MnBF₅ in P4/n, tetragonal was studied in r2SCAN+U+rVV10, where its volume equals 11.9 Å³ per atom.
Within r2SCAN+rVV10, La₃SbTe₃ in R3c, rhombohedral is found to have a volume of 32.2 Å³ per atom.
Within r2SCAN meta-GGA, NbLuRa₂O₆ in Fm-3m, cubic is found to have a volume of 15.2 Å³ per atom.
imiterite HgAg₂S₂ (spin-paired calculation) was studied in r2SCAN meta-GGA, where its volume equals 20.8 Å³ per atom. When HgAg2S2 (P21/c) is measured, the volume is 20.34 Å³/atom (diffraction).